Crystal, Symmetry, System, experimental value, Theory, Average volume per atom [Å³ per atom]
Re3Ni, P63/mmc, -, -, r2SCAN meta-GGA, 14
cubic cesium calcium bromide, -, -, -, r2SCAN+D3, 36
silver gold sulfide (AgAuS), No. 63, -, -, r2SCAN meta-GGA, 21
LiBO2, Pnma, -, LiBO2 (P21/c): volume = 9.26 Å³/atom (diffraction), r2SCAN meta-GGA, 10
silver cadmium niobium fluoride (AgCd2NbF6), No. 148, NM calculation, -, vdW-DF3-opt2, 16
strontium gallium niobium oxide (Sr2GaNbO6), No. 87, -, -, r2SCAN+rVV10, 12
SrCa2Sc6O12, P-3, -, -, HSE06 hybrid DFT, 12
rock-salt ScBi, Fm-3m, -, -, r2SCAN+rVV10, 27
magnesium thorium sulfide (MgThS3), No. 63, -, -, DFT (PBEsol), 21
rhombohedral aluminum fluoride, -, -, volume = 10.90 Å³/atom (diffraction), r2SCAN meta-GGA, 11
intermetallic CaMgCd4, No. 216, -, -, r2SCAN meta-GGA, 24
sodium magnesium tin sulfide (Na2MgSnS4), No. 82, -, -, r2SCAN+rVV10, 25
ordered Ge0.5Si0.5O2, No. 82, -, -, r2SCAN meta-GGA, 15
Hg2CdO2(SO4), No. 2, -, volume = 14.59 Å³/atom (diffraction), r2SCAN+rVV10, 14
Sr7ClF13, No. 143, -, -, r2SCAN meta-GGA, 16
intermetallic Th2ReTcAl2, No. 8, -, -, r2SCAN+rVV10, 20
YTeCl, No. 59, -, -, r2SCAN+rVV10, 33
barium titanium oxide (Ba3TiO5), No. 140, -, -, r2SCAN+rVV10, 17
zinc-blende gallium phosphide, No. 216, -, volume = 20.24 Å³/atom (diffraction), r2SCAN meta-GGA, 20
La3B2N4, No. 71, -, -, r2SCAN+rVV10, 14
lithium yttrium tin bromide (LiYSnBr6), No. 149, -, -, HSE06+D3, 30
LiSi5BO12, P21, -, -, r2SCAN+rVV10, 14
defect chalcopyrite cadmium thiogallate, No. 82, -, volume = 22.37 Å³/atom (diffraction), r2SCAN meta-GGA, 23
Th3P4-type Nd3Te4, -, -, volume = 29.95 Å³/atom (diffraction), r2SCAN+rVV10, 31